Benchmark for colusite Cu13Ge3WS16

Volume. Calculations give 17.85 Å³/atom with r²SCAN. In the lab it is 18.10 Å³/atom (293 K, diffraction).